Ni<sub>3</sub>VTe<sub>8</sub>, 2D form, biaxially strained in plane by +1.5%; PBEsol; net magnetic moment μ: 0.11 Bohr magnetons per atom
Co8Si3Ge (Pm), spins ferromagnetic; PBE; net magnetic moment μ: 0.25 Bohr magnetons per atom
monoclinic TiHfGe<sub>2</sub> (P2<sub>1</sub>/m); PBEsol; E<sub>f</sub>: -0.69 eV/atom
hexagonal Co<sub>3</sub>Ti<sub>3</sub>Ge<sub>2</sub>Si (P-6), +2.4% [1-100] uniaxial strain; r2SCAN; lattice constant a: 6.159 Å; c-axis lattice parameter: 3.717 Å; ρ: 6.814 g/cm³; average nearest-neighbor distance: 2.411 Å; shortest center-to-vertex distance in the Si coordination polyhedron: 2.299 Å; longest Si–X distance (X = first-shell neighbor): 2.578 Å
chalcopyrite CuGaSe2 (I-42d), +3% uniaxial strain along [110]; PBE0; calculated minimum direct energy gap: 1.955 eV; vs experimental value: unstrained CuGaSe2 (I-42d): band gap = 1.68 eV (bulk)
orthorhombic SnGe<sub>3</sub>S<sub>4</sub> (Cmmm); PET-OMat-S (machine-learned potential); incompressibility: 66 GPa
CdZnO2 (R3m), on the lattice of MgZnO2; WC; calculated band gap: 0.00 eV
GaBNAs (P-6m2); HSE06+D3(BJ); calculated band gap: 0.49 eV
ZrTiSe<sub>4</sub>, 2D form, lattice parameters set to HfZrSe<sub>4</sub> values; HSE06 (remark: doubtful: the step to a band edge, which was taken from another method's bands, may not hold here); calculated band gap: 0.77 eV
tetragonal Zr<sub>3</sub>HfO<sub>8</sub> (P-4m2), [110] axis strained by -3%, remaining dimensions unchanged; HSE06@PBE; calculated minimum direct energy gap: 6.187 eV
monoclinic CuVI<sub>2</sub>H (P2/m), lattice parameters set to VCuI<sub>2</sub>F values; r2SCAN; max. atomic spin moment m<sub>s</sub>: 2.058 μ_B
GaIn<sub>3</sub>Se<sub>4</sub>, 2D form; MS2; calculated minimum direct energy gap: 2.067 eV
Ba2TiSnO6 (P4/mmm), at 9 GPa; rigid-ion Morse (force field); volume per atom: 12.8 Å3/atom
orthorhombic Nb<sub>4</sub>TiHf<sub>2</sub>N<sub>7</sub> (Imm2); PBEsol; E<sub>f</sub>: -1.55 eV/atom
cubic Ni<sub>2</sub>Zr (Fd-3m), under 1.5 GPa; PBEsol; lattice constant a: 6.857 Å; ρ: 8.597 g/cm³; average nearest-neighbor distance: 2.564 Å; shortest center-to-vertex distance in the Zr coordination polyhedron: 2.843 Å; longest Zr–X distance (X = first-shell neighbor): 2.969 Å; relative volume variation: -0.736 %; vs experimental value: Ni2Zr (Fd-3m) at ambient pressure: a = 6.902 Å (polycrystal, powder XRD)
Y2O2Se (P-3m1), on the lattice of La2O2Se; HSE03; calculated band gap: 2.55 eV
TiBiSc2O6 (R32); r2SCAN (remark: doubtful); DOS near E<sub>F</sub> (about ±0.2 eV): 0.149 states/eV per atom; spin polarisation near the Fermi level: 95.16 %
orthorhombic Ta<sub>3</sub>NaO<sub>8</sub> (Pmmn), +1.2% [010] uniaxial strain; HSE06@PBE; calculated minimum direct energy gap: 5.080 eV
W12Pt2AgAl (#10); EAM (force field); shear modulus (VRH average): 129.6 GPa; modulus of elasticity (Hill average): 338.8 GPa; Poisson's ratio from the Hill-averaged bulk and shear moduli: 0.307; polycrystalline P-wave velocity: 5.245 km s⁻¹; transverse wave speed c<sub>T</sub> in a polycrystalline solid: 2.765 km s⁻¹; θ<sub>D</sub> from elastic constants: 359.9 K
PtPdTe2Se2 (Pm), at 1 GPa; PET-OMAD-S (machine-learned potential); volume per atom: 21.3 Å3/atom
monoclinic Ga<sub>2</sub>Sb<sub>2</sub>Se<sub>3</sub>Te<sub>3</sub> (Cm); LDA (remark: doubtful); DOS near E<sub>F</sub> (about ±0.2 eV): 0.154 states/eV per atom
orthorhombic ZrHfSi<sub>2</sub>O<sub>8</sub> (Amm2), under 1.5 GPa; PET-MAD-S 1.6 (machine-learned potential); volume per atom: 11.0 Å3/atom
tetragonal chromous oxide (CrO) (P4<sub>2</sub>/mmc); r2SCAN; lattice constant a: 2.937 Å; c-axis lattice parameter: 5.375 Å; ρ: 4.869 g/cm³; average nearest-neighbor distance: 1.991 Å; shortest center-to-vertex distance in the Cr coordination polyhedron: 1.991 Å; longest Cr–X distance (X = first-shell neighbor): 1.991 Å
rhombohedral ZnMgGe<sub>2</sub>O<sub>6</sub> (R3), [0001] axis strained by +1.6%, remaining dimensions unchanged; PBEsol; ΔE vs. the undeformed cell: 1.887 meV atom⁻¹; uniaxial stress (tension positive): 4.183 GPa